First-principles data

formula; symmetry; case; observed; functional; remark; result
Hf3S4Se2; #8; -; -; SevenNet-0+D3(BJ) (machine-learned potential); without LO-TO splitting; ω_max(Γ) 323 cm⁻¹
VPBr; -; 2D form, -1% in-plane biaxial strain; -; DFT (PBEsol); doubtful; degree of spin polarisation around E_F -27.12 %
ordered MgS0.4Se0.4Te0.2; #160; -; -; PET-OMat-S+D3(BJ) (machine-learned potential); -; cell volume per atom 25.6 Å^3/atom
RuO2; I41/amd; -; RuO2 (tetragonal, P42/mnm): density = 6.97 g/cm³ (relative density); DFT (PBEsol); -; "density 6.220 g/cc; ⟨d_NN⟩ 1.961 Å; a 3.808 Å; length of lattice vector c 9.799 Å; shortest interatomic distance involving Ru 1.961 Å"
RuCoPdSi6; #107; biaxial ε_∥ = +1.2%, (110) plane; -; DFT (PBE); -; cell volume per atom 14.8 Å^3/atom
Y3ScO6; #146; -; -; DFT (PBEsol); -; formation energy -3.58 eV atom⁻¹
CdAl3; P-6m2; -; -; DFT (PBEsol); -; "elastic constant C44 27.00 GPa; VRH Poisson's ratio 0.354; polycrystalline longitudinal sound velocity 4.855 km s⁻¹; transverse acoustic velocity v_T in polycrystalline form 2.306 km s⁻¹; θ_D from elastic constants 296.8 K"
LiCuTi4S8; #216; -; -; HSEsol; -; calculated E_g 0.00 eV
Pd3Ni3GeSi2; #174; biaxial ε_∥ = +2.4%, (0001) plane; -; WC; -; DOS near E_F (about ±0.2 eV) 0.242 states/eV per atom
MnZn; #221; -; volume = 14.47 Å³/atom (diffraction); r2SCAN meta-GGA; doubtful; cell volume per atom 14.3 Å^3/atom
C-type Y2O3; -; biaxial ε_∥ = -1.5%, (001) plane; unstrained Y2O3 (cubic, Ia-3): density = 5 g/cm³; DFT (PBE); -; "density 5.033 g/cc; ⟨d_NN⟩ 2.248 Å; shortest O–X distance (X in the first shell) 2.241 Å; maximum first-shell bond length around oxygen 2.343 Å; (001) out-of-plane strain 1.446 %"
Al4As3P; P-43m; -; -; DFT-LDA; -; "direction-averaged hole mass m_h (harmonic mean) 0.262 m_0; G_VRH 44.36 GPa; Young's modulus E in the Hill approximation 111.8 GPa; elastic constant C11 118.1 GPa; elastic constant C12 57.67 GPa"
W2MoSi6; C222; -3% biaxial strain in the (010) plane; -; PET-OMAD-S (machine-learned potential); -; min. optical phonon freq. at Γ (imag. as negative) 149.1 cm⁻¹
inverse perovskite LiSrH3; #221; -; -; LAK; -; "VRH Poisson's ratio 0.104; polycrystalline longitudinal sound velocity 6.159 km s⁻¹; transverse acoustic velocity v_T in polycrystalline form 4.093 km s⁻¹; θ_D from elastic constants 597.0 K"
Pd5NiGe3; Amm2; -0.8% biaxial strain in the (001) plane; -; SevenNet-l3i5 (machine-learned potential); -; cell volume per atom 14.9 Å^3/atom
H2TaNbO6; R-3; -; -; r2SCAN meta-GGA; -; direction-averaged hole mass m_h (harmonic mean) 0.772 m_0
ordered Zn2Sn0.5Si0.5O4; #82; biaxial ε_∥ = -1%, (110) plane; -; PET-OMat-S (machine-learned potential); -; min. optical phonon freq. at Γ (imag. as negative) 83.81 cm⁻¹
ordered HfSn0.5Si0.5O4; #119; -; -; HSE06@PBE; -; calculated lowest direct bandgap 5.138 eV
WSe3; #221; -; -; DFT (PBE); without LO-TO splitting; ω_max(Γ) 227 cm⁻¹
ordered SnS0.5Se0.5; #166; -; -; DFT (PBEsol); -; formation energy -0.45 eV atom⁻¹
KLaSn2O6; #123; -; -; vdW-DF-cx; doubtful: it includes the strain energy of another functional's geometry; formation energy -2.35 eV atom⁻¹
ordered Hf0.5Ti0.5Se2; #11; -; -; HSEsol; doubtful: the step to a band edge, which was taken from another method's bands, may not hold here; calculated E_g 0.80 eV
AlSiGeTaO8; I-4m2; +0.5% biaxial strain in the (001) plane; -; GLLB-SC; -; direction-averaged hole mass m_h (harmonic mean) 1.649 m_0
Li2SbNbO6; #148; -; -; MACE-MPA-0+D3(BJ) (machine-learned potential); -; min. optical phonon freq. at Γ (imag. as negative) 123.8 cm⁻¹
TaSiC2; P3m1; +1.5% biaxial strain in the (0001) plane; -; MACE-MPA-0 (machine-learned potential); -; cell volume per atom 12.5 Å^3/atom
LiCuS; #216; -; -; PET-OMAD-S (machine-learned potential); -; min. optical phonon freq. at Γ (imag. as negative) 163.8 cm⁻¹
TiRuCN; #160; -; -; r2SCAN meta-GGA; -; "DOS near E_F (about ±0.2 eV) 0.587 states/eV per atom; Fermi velocity averaged over the Fermi surface 2.747 10⁵ m/s"
AlBN2; #164; under 3 GPa; -; PBEsol+D3; -; direction-averaged hole mass m_h (harmonic mean) 2.430 m_0
β-AgLi; #221; -; density = 5.99 g/cm³ (CsCl type), a = 3.168 Å (CsCl type); DFT (PBE); -; "density 5.907 g/cc; ⟨d_NN⟩ 2.757 Å; a 3.184 Å; average of the 8 shortest interatomic distances from the Li site 2.757 Å"
MoSSe; -; 2D form; -; r2SCAN meta-GGA; -; ionization potential 5.82 eV
ordered Ga0.75Al0.25P0.5As0.5; #8; -; -; PET-OMat-S+D3(BJ) (machine-learned potential); -; cell volume per atom 21.5 Å^3/atom
Hf3Ti2CrN6; #6; -; -; DFT (PBEsol); -; formation energy -1.70 eV atom⁻¹